First-principles data

As measured, NbSi2 (P6222) has a bulk modulus of 191.5 GPa (single crystal, resonant ultrasound spectroscopy). With DFT-r2SCAN, we obtain for C54 NbSi2 (space group Fddd) a bulk modulus K of 169 GPa.
Calculations on MgTi₄Ni₄ZnGe₅ (space group R3m) with DFT-HSE06 yield a V/N of 15.4 Å³ per atom.
With DFT-r2SCAN, we obtain for Sr₂IrTeO₆ (space group C2/m) a largest atomic magnetic moment of 0.24 Bohr magnetons, a magnetisation μ_0M of 0.06 T, a magnitude of the spin polarization at the Fermi level of 10 % and an E(lowest non-FM order) − E(FM) of 11 meV per magnetic atom.
Calculations on Na₂ZnSiSe₄ (space group I4̄2m) with DFT-r2SCAN yield a magnetic moment of 0.00 μ_B/atom.
Calculations on ScAl₃C₃ (space group P6₃/mmc) with DFT-HSE06 yield a minimum vertical separation between the two lowest conduction bands near the CBM (HSE06, up to 5 eV) of 0.13 eV and a limited electron density-of-states effective mass (HSE06) of 1.04 m_e.
Calculations on YScTe₂Se₂ (space group P2₁/c) with DFT-r2SCAN yield a V/N of 28.0 Å³ per atom.
Calculations on TaCoSi (space group F4̄3m) with DFT-r2SCAN yield a magnetic moment of 0.00 μ_B/atom.
With DFT-r2SCAN, we obtain for Co₂VSb (space group Fm3̄m) a V/N of 13.4 Å³ per atom.
With r2SCAN+rVV10, we obtain for Ba₃MgTe₂S₃ (space group P2₁) a bulk modulus K of 18 GPa.
Calculations on GdTiO3 (space group Pnma) with DFT-r2SCAN yield a volumetric mass density of 7.16 g/cm3, an E_compound − E_competing phases of 2 meV atom⁻¹ and a cohesive energy per atom of 6.94 eV per atom.
With DFT-r2SCAN, we obtain for NaCd11In2 (space group Ibam) a lowest optic-mode frequency ω_opt,min of -28 cm^-1 and a frequency of the highest optical mode at q = 0 neglecting LO–TO splitting of 153 cm^-1.
With PBE0, we obtain for LuScO3 (space group P63cm) a V/N of 12.9 Å³ per atom.